First-principles data

GGA-PBEsol gives orthorhombic MnFe2Ni3 in Pmmm (-3.6% biaxial strain in the (100) plane) a longest distance from Ni to its first shell of neighbours of 2.515 Å and a strain normal to the (100) plane of 2.381 %. GGA-PBEsol predicts that BaAlGa in P-6m2 has an energy of formation of -0.35 eV/atom. GGA-PBE gives a sheet of WSTe a mean distance to the nearest neighbour of 2.538 Å, a height between the outermost atoms of 3.393 Å, a lattice constant a of 3.366 Å and a mean distance from the W site to its 3 nearest neighbours of 2.443 Å. SCAN predicts that orthorhombic TiRu2IrO8 in Pmmm (remark: doubtful) has a density of states within about 0.4 eV of the Fermi level of 0.371 states/eV per atom, a spin polarisation near the Fermi level of -15.83 % and a largest spin moment on one atom of 1.279 μB. SevenNet-0 (machine-learned potential) gives trigonal Co3Pd5Ni2 in P3m1 (at 7.5 GPa) a volume of 12.9 Å³/atom. GGA-PBEsol predicts that K4SnO4 in P-1 (-1% biaxial strain in the (001) plane) (remark: doubtful) has a hole mass (harmonic mean over directions) of 4.149 m_e. EAM (force field) predicts that orthorhombic CoCu3 in Cmmm (remark: without LO-TO splitting) has a top optical phonon of 267 cm-1. HSE06@PBE predicts that hexagonal boron nitride (+1% biaxial strain in the (0001) plane) has a calculated smallest direct gap of 4.774 eV. In experiments on BN (hexagonal (h-BN), P63/mmc), the smallest direct gap is 6.4 eV (film, 300 K, photocurrent spectroscopy). GGA-PBEsol gives Li2Cu2NCl in Immm (+1% biaxial strain in the (010) plane) a longest distance from Li to its first shell of neighbours of 2.017 Å and a strain normal to the (010) plane of -0.544 %. GGA-PBE predicts that rhombohedral ordered Ga1.5Al0.5O3 in R3 (+3% biaxial strain in the (0001) plane) has a hole mass (harmonic mean over directions) of 1.732 m_e, an energy relative to the unstrained cell of 23.16 meV/atom and a mean in-plane stress, positive in tension of 12.48 GPa. GGA-PBEsol predicts that Hg2STe in R3m (on the lattice of Cd2STe) has a density of states within about 0.2 eV of the Fermi level of 0.083 states/eV per atom. revPBE+D3(BJ) predicts that alpha-mercuric sulfide (-1% biaxial strain in the (0001) plane) has a volume of 22.6 Å³/atom. When unstrained HgS (P3221) is measured, the volume is 23.55 Å³/atom (diffraction). GGA-PBEsol predicts that monoclinic In2GaPAs2 in Cm (-2% biaxial strain in the (001) plane) has a longest distance from Ga to its first shell of neighbours of 2.458 Å and a strain normal to the (001) plane of 1.747 %. r²SCAN predicts that rhombohedral ordered In0.5Al0.5P0.5As0.5 in R3m (-1% biaxial strain in the (0001) plane) has a calculated smallest direct gap of 1.325 eV. GGA-PBE gives rhombohedral Ag2I3 in R-3c (at 2 GPa) a lattice constant a of 7.347 Å, a lattice constant c of 19.91 Å, a density of 6.383 g/cm³, a mean distance to the nearest neighbour of 2.931 Å, a shortest distance from Ag to its first shell of neighbours of 2.931 Å and a longest distance from Ag to its first shell of neighbours of 2.968 Å. DFT-LDA gives CoB in Pnma a lattice constant a of 5.038 Å, a lattice constant b of 3.032 Å, a lattice constant c of 3.856 Å, a density of 7.865 g/cm³, a mean distance to the nearest neighbour of 1.939 Å and a shortest distance from B to its first shell of neighbours of 1.833 Å. Experiment gives CoB (Pnma) a = 5.25, b = 3.042, c = 3.956 Å (powder X-ray diffraction, on the paper's own axes) and a density of 7.25 g/cm³ (single crystal, 291 K, specific gravity). PBE+D3(BJ) predicts that tetragonal Ti2CS2 in I4/mmm (at 2 GPa) (remark: doubtful) has a density of states within about 0.2 eV of the Fermi level of 0.268 states/eV per atom. HSE06@PBE gives Cd3HgTe4 in P-43m (at 2 GPa) a calculated band gap of 1.17 eV. When Cd0.75Hg0.25Te (alloy, F-43m) is measured, the optical gap is 1.03 eV (film, electrodeposited, annealed at 300 C, optical absorption). HSE predicts that orthorhombic ordered Ba0.5Sr0.5TiO3 in Amm2 (+1.2% biaxial strain in the (001) plane) has a calculated band gap of 3.52 eV. Experimentally, Ba0.5Sr0.5TiO3 (alloy, Pm-3m) has an optical gap of 3.2 eV (film, spin-coated at 8000 rpm on Si, annealed at 850 C, Tauc plot from reflectance). DFT-LDA gives monoclinic Pt3S2Se4 in Cm (+2% uniaxial strain along [001]) a lattice constant a of 11.30 Å, a lattice constant b of 3.652 Å, a lattice constant c of 8.059 Å, a density of 9.649 g/cm³, a mean distance to the nearest neighbour of 2.439 Å and a shortest distance from S to its first shell of neighbours of 2.397 Å. GGA-PBE predicts that orthorhombic SnTiSi2O8 in Cmmm (remark: doubtful) has a mean electron mass of 1.68 m_e. Stillinger-Weber (force field) predicts that HgCdSe2 in P3m1 (at 2 GPa) has a lowest optical phonon at the zone centre (negative if imaginary) of 59.33 cm⁻¹. r2SCAN+D3(BJ) predicts that Ca2SbTaO6 in I4/m (at 2 GPa) has a volume of 13.3 Å³/atom. GW (G0W0 from PBE) gives zinc-blende GaP in F-43m a calculated smallest direct gap of 2.348 eV. Measurements on it find a smallest direct gap of 2.78 eV (E0 end point of the alloy series).